CsSrAs (No. 129) / N12-SX / calculated lowest direct bandgap 1.771 eV
KTaAs2 (I-42d) / HSEsol / atomic volume 33.0 Å3/atom
InGa3Te3S (No. 156), (0001) plane strained biaxially by +1% / r²SCAN+D3(BJ) / frequency of the lowest Γ-point optical mode (negative values denote imaginary frequencies) 17.50 cm^-1
NbRhGe (No. 216), uniaxial strain ∥ [110]: +1.5%, transverse dimensions constant / HSE06 / calculated lowest direct bandgap 1.675 eV
Mg2Zn5S5Te2 (No. 160) / HSE06 / atomic volume 23.2 Å3/atom
gamma-tungsten trioxide, under uniaxial strain of +1% in the [010] direction / HSE06 / atomic volume 13.8 Å3/atom [measured: unstrained WO3 (P21/c): volume 13.24 Å³/atom (diffraction)]
Ba4MgCdBi4 (No. 8) / r2SCAN / me* 0.10 m₀
Mo2CrS2Se4 (No. 156) / r²SCAN+rVV10 (remark: not the ground state; doubtful) / atomic volume 19.7 Å3/atom
Mg4Rh2SnGe (P-6m2) / PET-MAD-S 1.6 (machine-learned potential) / arithmetic mean of the Voigt and Reuss shear moduli 39.69 GPa / aggregate Young's modulus Y (VRH) 103.7 GPa / C11 162.2 GPa / C12 99.27 GPa / C13 41.02 GPa / C33 134.8 GPa
ScPtPd2 (No. 123), pressurized to 15 GPa / AM05 / atomic volume 14.3 Å3/atom
Sr2MnSnO6 (I4/m), -1.2% biaxial strain in the (001) plane / HSE06 / atomic volume 11.8 Å3/atom
lithium phosphate (No. 121) / SevenNet-0 (machine-learned potential) / frequency of the lowest Γ-point optical mode (negative values denote imaginary frequencies) 222.1 cm^-1
TiCuAl2 (No. 119) / HSEsol (remark: without LO-TO splitting) / highest optical phonon frequency at Γ 366 cm^-1
NaLiCdO2 (No. 156), (11-20) plane strained biaxially by +1.5% / PBEsol (remark: without LO-TO splitting) / highest optical phonon frequency at Γ 486 cm^-1
Ba2Ag2Bi2Se5S (Pm) / HSE06 / maximum phonon frequency at Γ (simulation cell) 213.5 cm^-1 / enthalpy of mixing ΔH_mix from the P21/m end members BaAgBiSe3 and BaAgBiS3 2.983 meV per atom
YCu2GeSi (No. 107) / PBEsol / crystallographic density Dx 6.671 g/cm^3 / mean nearest-neighbour distance 2.491 Å / unit-cell edge length a 3.966 Å / lattice parameter c 10.02 Å / Cu-site bond length averaged over the 4 nearest neighbours 2.379 Å
MoV2 (I41/amd) / PBEsol / DOS within ~0.4 eV of EF 0.842 states/eV per atom / maximum phonon frequency at Γ (simulation cell) 447.1 cm^-1
ScRhPt2 (No. 123) / r2SCAN (remark: without LO-TO splitting) / highest optical phonon frequency at Γ 240 cm^-1
IBr3 (No. 2), pressurized to 3 GPa / HSE06+D3 (remark: without LO-TO splitting) / highest optical phonon frequency at Γ 247 cm^-1
MgRhCuZn (Pmmm) / HISS / calculated bandgap 0.00 eV
Be4Mg3Se2Te5 (No. 160) / PBEsol / C13 29.23 GPa / C33 109.8 GPa / C44 15.34 GPa / polycrystalline Poisson's ratio ν (Hill average) 0.309 / longitudinal sound velocity vl (polycrystalline) 4.271 km/s / speed of sound (shear waves, polycrystal) 2.244 km/s
Y2ZrInO (P4/mmm) / r2SCAN / unit-cell edge length a 4.839 Å / lattice parameter c 4.403 Å / crystallographic density Dx 6.440 g/cm^3 / mean nearest-neighbour distance 2.503 Å
FeNi4 (No. 71) / PBEsol / frequency of the lowest Γ-point optical mode (negative values denote imaginary frequencies) 122.6 cm^-1
Sn3Mg3Se5Te (P3m1) / HSE06 / atomic volume 32.8 Å3/atom
VWMo2S6Se2 (No. 1) / LDA / calculated bandgap 0.00 eV
TiPdPtGa (No. 216) / MACE-MPA-0 (machine-learned potential) (remark: without LO-TO splitting) / highest optical phonon frequency at Γ 174 cm^-1
VMo2AlN4 (No. 156) / PBEsol (remark: without LO-TO splitting) / highest optical phonon frequency at Γ 790 cm^-1
Pb3HgS4 (P4/mmm) / optB88-vdW / DOS within ~0.2 eV of EF 0.081 states/eV per atom
Li6PO5I (No. 216) / SevenNet-l3i5 (machine-learned potential) / longitudinal sound velocity vl (polycrystalline) 5.747 km/s / speed of sound (shear waves, polycrystal) 3.292 km/s / elastic-constant Debye temperature TD 476.2 K
MgY3S (No. 221) / SCAN (remark: doubtful: it includes the strain energy of another functional's geometry) / formation energy from the elements -0.87 eV/atom
Ti2MoGa2 (C2/m) / AM05 / DOS within ~0.2 eV of EF 0.599 states/eV per atom
YCuSi (No. 189) / PET-OMat-S (machine-learned potential) / frequency of the lowest Γ-point optical mode (negative values denote imaginary frequencies) 102.8 cm^-1